First-principles data

At the r²SCAN+D3(BJ)-ATM+SOC level, C6H6In2F2S4 (P-1) (at 1 GPa) shows a volume of 14 Å³/atom.
According to OFR2, Cu4Ni3Co (P4mm) has a mean density of states in a window of roughly ±0.2 eV centred on EF of 0.704 states/eV per atom, a spin polarization around the Fermi energy of -51.10 % and a largest on-site spin moment of 1.720 μB.
According to SevenNet-l3i5 (machine-learned potential), Cu4MoNb5 (P4/mmm) has a B0 of 162 GPa.
According to hybrid DFT (HSE06), InPt3Sc4 (R-3m) (remark: without LO-TO splitting) has a highest optical phonon frequency at Γ of 252 cm-1.
According to DFT (PBEsol), Ta3ScO9 (Pnma) has an electron band mass of 1.09 mₑ.
When LaAl2 (Fd-3m) is measured, the bulk modulus is 69 GPa. At the DFT (LDA) level, C15 lanthanum dialuminide shows a B0 of 75 GPa.
At the optB86b-vdW level, PdCaSi3 (Cmmm) (remark: doubtful: it includes the strain energy of another functional's geometry) shows a ΔHf of -0.5 eV/atom.
According to rev-vdW-DF2, Mo2NbTe6 (C2/m) (remark: doubtful: it includes the strain energy of another functional's geometry) has a ΔHf of -0.2 eV/atom.
According to DFT (LDA), C28H18N6 (P-1) (at 1.5 GPa) (remark: doubtful: the gap is so narrow that the bands may be crossed or inverted) has a calculated band gap of 0.1 eV.
At the hybrid DFT (HSE06) level, URuSn5 (P4/mmm) shows a calculated band gap of 0.0 eV.
According to r²SCAN+D3(BJ), TiSc2N3 (Cmmm) has a ΔHf of -2.2 eV/atom.
According to SevenNet-0 (machine-learned potential), Pt3V (Pmmn) has a B0 of 257 GPa.
According to PET-OMat-S (machine-learned potential), PtPd2C2 (C2) has a volume of 13 Å³/atom.
According to DFT (r2SCAN), NiAuS2 (P2/c) has a softest optical mode frequency at q = 0 (negative if unstable) of 45.27 cm-1.
According to DFT (LDA), Ag3Pt (Pm-3m) (+1.2% shear strain between [001] and [110]) has a mean density of states in a window of roughly ±0.2 eV centred on EF of 0.292 states/eV per atom and a mean carrier speed at the Fermi energy of 8.293 10⁵ m/s.
According to hybrid DFT (HSE06), Sc3Cu4 (I4/mmm) (+1.6% biaxial strain in the (001) plane) has a volume of 17 Å³/atom.
At the r²SCAN+rVV10 level, PtHf4Se5Te5 (P3m1) shows a mean density of states in a window of roughly ±0.4 eV centred on EF of 0.184 states/eV per atom.
At the hybrid DFT (HSE06) level, LuYN2 (P-3m1) (+1.2% biaxial strain in the (0001) plane) shows a calculated band gap of 1.0 eV.
At the MS0 level, VTiMoS6 (P3m1) (on the lattice of WTiMoS6) (remark: doubtful: the average over energy may be far from the value at the Fermi level itself, and can even change the other way) shows a mean density of states in a window of roughly ±0.2 eV centred on EF of 0.164 states/eV per atom.
According to DFT (PBEsol), β-cristobalite silica (Fd-3m) (+3% uniaxial strain along [111]) has an energy difference ΔE with respect to the unstrained lattice of 9.493 meV per atom and a uniaxial stress (tension positive) of 6.152 GPa.
At the optB88-vdW level, C10H14MgN4O8 (P-1) (+1.5% biaxial strain in the (001) plane) shows a calculated smallest direct gap of 3.207 eV.
Experimentally, Sc2Si2O7 (C2/m) has a volume of 11.47 Å³/atom (diffraction). At the DFT (PBEsol) level, pyrochlore-type scandium disilicate shows a volume of 9 Å³/atom.
At the MS-B86bl level, ZrTi2Se2Te4 (P3m1) (-0.8% biaxial strain in the (0001) plane) shows a calculated band gap of 0.0 eV.
At the TASK level, CaNaSbCl6 (P312) shows a calculated band gap of 4.4 eV.